{"compound": "Ta10Nb", "system": "(001) film, about 7 Å thick ({510} on the underlying cubic axes)", "method": "DFT (r2SCAN)", "work function [eV]": 3.84}
{"compound": "(100)-oriented Co₂PtPd surface", "space_group": "P4/nmm", "system": "5.3 Å film", "method": "DFT-PBEsol", "net magnetic moment [μB/atom]": 1.17}
{"compound": "TiAu₂", "space_group": "I4/mmm", "system": "Hf dopant on a Ti site, 1 in 9", "method": "DFT-PBEsol", "substitution energy [eV]": -0.35}
{"compound": "(010)-oriented CaYCuTe₃ surface", "space_group": "P2₁/m", "system": "6.3 Å film", "method": "BLYP", "electron affinity [eV]": 3.44}
{"compound": "ZrRhCuSi₂", "space_group": "I-4m2", "system": "neutral Cu vacancy defect, 25-atom cell", "method": "optB86b-vdW", "density of states within about 0.4 eV of the Fermi level [states/eV per atom]": 0.494}
{"compound": "CdZn₆Se₇", "space_group": "R3m", "system": "neutral Zn vacancy defect (site 5 of 6), 42-atom cell, from the pure elements", "method": "DFT-PBEsol", "formation energy [eV]": 3.27}
{"compound": "Pt₃B₂", "space_group": "R-3c", "method": "MS-B86bl", "volume [Å³/atom]": 12.1}
{"compound": "Cs2NaCeCl6", "space_group": "Fm-3m", "system": "Rb substituting for Cs, 1 in 8", "method": "DFT (r2SCAN)", "theoretical widest gap near the Fermi level [eV]": 2.939, "theoretical gap between filled and empty levels [eV]": 1.198, "expt.": "Cs2NaCeCl6 (Fm-3m): optical gap 3.52 eV (nanostructure, UV-vis absorption)"}
{"compound": "(111)-oriented Tl₂ReCl₆ surface", "space_group": "Fm-3m", "system": "5.6 Å film", "method": "DFT (r2SCAN)", "remark": "not the ground state", "surface energy [J/m2]": 0.07}
{"compound": "orthorhombic barium metasilicate", "system": "Ga dopant on a Si site, 1 in 8", "method": "DFT-PBEsol", "net spin moment of the cell [μB]": 1, "largest spin moment on one atom [μB]": 0.264}
{"compound": "In₄FeRu₃Ga₄", "space_group": "Imm2", "method": "DFT (r2SCAN)", "remark": "doubtful: it includes the strain energy of another functional's geometry", "formation energy [eV/atom]": -0.02}
{"compound": "MoSi2-type Ti₂Pd", "system": "Pt dopant on a Pd site, 11.1% Pt", "method": "hybrid DFT (HSE06)", "density of states within about 0.4 eV of the Fermi level [states/eV per atom]": 0.499}
{"compound": "MgZnSSe", "space_group": "Cm", "system": "Cu dopant on a Zn site (next to 1 S and 3 Se), 1 in 8", "method": "DD-r2SCANH", "remark": "doubtful: the run may have ended in a false, metastable or unconverged electronic or spin state", "theoretical widest gap near the Fermi level [eV]": 2.261, "theoretical gap between filled and empty levels [eV]": 0.000}
{"compound": "Ag₄TeSe₂S₃", "space_group": "C2/m", "method": "DFT-PBEsol", "reflectance at 589 nm [%]": 56.15, "refractive index at 589 nm": 2.649, "extinction coefficient at 589 nm": 3.293, "refractive index at 193 nm": 1.226, "extinction coefficient at 193 nm": 1.678}
{"compound": "(11-20)-oriented LuScO₂ surface", "space_group": "R-3m", "system": "5.2 Å film", "method": "hybrid DFT (HSE06)", "remark": "doubtful: the gap is so narrow that the bands may be crossed or inverted", "theoretical smallest direct gap [eV]": 0.352}
{"compound": "WAl₅", "space_group": "P6₃22", "system": "Co dopant on a W site, 25% Co", "method": "MN12-L", "density of states within about 0.4 eV of the Fermi level [states/eV per atom]": 0.293}